Computed values

Formula & Symmetry & Method & Calculated band gap E_g [eV] & measured \\
\hline
Cu4Mn5F18 & C2 & r2SCAN & 0.19 & - \\
Hf9Os3PtSi & P6_3/mmc & r2SCAN & 0.00 & - \\
Fe3Co3Pd2 & R-3m & r2SCAN & 0.00 & - \\
ScMoO3(PO4) & R3 & r2SCAN+U & 3.79 & - \\
Li2PdIn & F-43m & r2SCAN & 0.00 & - \\
IrSbP & P2_1 & r2SCAN+rVV10 & 0.61 & - \\
GdCoIrSi2 & I-4m2 & r2SCAN & 0.00 & - \\
Li2GeO3 & Cmc21 & r2SCANh & 5.48 & optical gap 6.0 eV \\
CdInAlTe4 & I-4 & HSE06 & 2.15 & - \\
MnI2·2H2O & I-4m2 & r2SCAN+rVV10 & 3.21 & - \\
Ba4Ir5Cd & C2/m & r2SCAN & 0.00 & - \\
CsAgAu2S2 & C2/m & HSE06 & 2.32 & - \\
MnO2 & Fd-3m & B3LYP & 3.72 & MnO2 (P42/mnm): band gap 0.26 eV (powder) \\
KPaOF4 & C2/m & HSE06 & 5.41 & - \\
ScZr4Cl5 & P-1 & HSE06 & 0.00 & - \\
TlBa2BiTe4 & C2/m & HSE06 & 1.35 & - \\